HSE06 run on rhombohedral YIn₃Se₆ (space group R3) finished: calculated E_g (direct) = 1.19 eV
HSE06 run on β-Ga₂Se₃ (space group Cc) finished: calculated E_g (direct) = 2.11 eV, calculated E_g^SOC = 2.05 eV [observed: band gap = 2.28 eV (optical absorption edge), band gap = 1.96 eV (β, 300 K, indirect, electroabsorption)]
HSE06 run on Bi2Fe4O9 (space group Pbam) finished: calculated E_g (direct) = 3.60 eV, D_calc = 6.36 g/cm³, E_hull (compound itself excluded from the hull) = -17 meV/atom [observed: density = 6530 kg/m³; Bi2Fe4O9 (Pbam): smallest direct gap = 2.8 eV (film, optical)]
r²SCAN+U run on CaNiSi2O6 (space group C2/c) finished: calculated E_g (direct) = 4.77 eV